Computed values

Formula  Symmetry  measured  Theory  r²SCAN energy gap with spin-orbit interaction [eV]
monoclinic rubidium dihydrogen phosphate  P2<sub>1</sub>/m  -  r²SCAN + SOC  5.94
triclinic AlCsAs<sub>2</sub>O<sub>7</sub>  P-1  -  r²SCAN + SOC  4.20
monoclinic Zn<sub>2</sub>AgRbCl<sub>6</sub>  C2/c  -  r²SCAN + SOC  3.52
monoclinic BaZnSe<sub>2</sub>O<sub>6</sub>  P2<sub>1</sub>/c  BaZnSe2O6 (phase not stated): optical gap 3.8 eV (monoclinic)  r²SCAN + SOC  4.72
tetragonal Ga<sub>2</sub>ZnSiAs<sub>4</sub>  I-42m  -  r²SCAN + SOC  1.20
rhombohedral zinc telluride  R-3m  ZnTe (F-43m): band gap 2.3 eV (300 K)  r²SCAN + SOC  1.01
monoclinic ThCu<sub>2</sub>K<sub>2</sub>Te<sub>4</sub>  C2/m  -  r²SCAN + SOC  0.54
RbY5Se8  C2/m  -  r²SCAN + SOC  1.97
monoclinic silver cyanate  P2<sub>1</sub>/m  -  r²SCAN + SOC  3.34
triclinic scandium(III) sulfide  P-1  Sc2S3 (Fddd): optical gap 2.53 eV (at an unstated temperature, by diffuse reflectance, on a powder)  r²SCAN + SOC  1.56
rhombohedral LiCoC<sub>2</sub>O<sub>6</sub>  R-3  -  r²SCAN + SOC  2.17
tetragonal Cd<sub>2</sub>Cs<sub>3</sub>F<sub>7</sub>  I4/mmm  -  r²SCAN + SOC  4.53
cubic Sr<sub>3</sub>SbBr<sub>3</sub>  Pm-3m  -  r²SCAN + SOC  1.70
tetragonal AuCs<sub>5</sub>Br<sub>4</sub>  I4/mmm  -  r²SCAN + SOC  2.96
monoclinic Sc<sub>2</sub>Se<sub>2</sub>S  C2/m  -  r²SCAN + SOC  1.13
orthorhombic silver perrhenate  Pmn2<sub>1</sub>  -  r²SCAN + SOC  2.61